DFT results

According to PET-OMAD-S (machine-learned potential), Sc8Sn3GeSe4 (R-3m) has an arithmetic mean of the Voigt and Reuss shear moduli of 31.38 GPa, a Young's modulus E in the Hill approximation of 82.25 GPa, a second-order elastic constant C$_{11}$ of 100.5 GPa, a second-order elastic constant C$_{12}$ of 41.27 GPa, a second-order elastic constant C$_{13}$ of 67.70 GPa and a second-order elastic constant C$_{33}$ of 111.6 GPa. At the WC level, the (0 0 1) surface plane of WTa$_6$C$_7$ (C2/m) (slab thickness = 13.9 Å) shows a N(E) within ~0.2 eV of E$_F$ of 0.315 states/eV per atom. According to DFT-r2SCAN, the (10$\bar{1}$0) surface plane of NiMg (P6$_3$/mmc) (slab thickness = 8.6 Å) has a nearest-neighbor distance averaged over all atoms of 2.488 Å, a slab thickness between the outermost nuclei of 7.147 Å and a shortest interatomic distance d$_{min}$ of 2.235 Å. According to MS0, AgGaGeSe4 (I-4) has a theoretical largest energy gap near the Fermi level of 1.538 eV and a theoretical energy separation between the highest filled and lowest empty states of 1.538 eV. Experiment gives AgGaGeSe4 (tetragonal) a band gap of 2.27 eV. According to DFT-r2SCAN, the (11$\bar{2}$0) surface plane of Pb$_2$CGe (R3m) (slab thickness = 4.0 Å) has a theoretical E$_g$ of 0.59 eV. At the DFT (LDA) level, SnW$_3$S$_4$Se$_4$ (Pm) shows a N(E) within ~0.4 eV of E$_F$ of 0.229 states/eV per atom. According to MACE-MPA-0 (machine-learned potential), pyrite-type RuS2 (Pa-3) has an average volume per atom of 15.3 Å^3/atom. Experiment gives it a volume of 14.72 Å³/atom (diffraction). According to HISS, the (101) surface of ScTa4Fe5 (P4/mmm) (8.9 Å film) (remark: doubtful: it includes the strain energy of another functional's geometry) has an E$_{surf}$ of 2.55 J m⁻². At the DFT-HSE06 level, the (100) surface of YTi2Rh2 (I4/mmm) (6.3 Å film) shows a vacuum work function of 3.79 eV. According to vdW-DF-cx, In substituting for Si (site 2 of 2) in MgBeSi2As4 (I-4) (1 in 10) (remark: doubtful: it includes the strain energy of another functional's geometry) has a substitutional energy of 0.37 eV. At the DFT-r2SCAN level, Sn substituting for Al in MgSc2Ru4Al (P4/mmm) (1 in 4) shows a N(E) within ~0.4 eV of E$_F$ of 0.956 states/eV per atom. At the r2SCAN+SOC level, Pb substituting for Si in TcSi (P213) (1 in 16) (remark: doubtful: it includes the strain energy of another functional's geometry) shows a substitutional energy of 3.68 eV.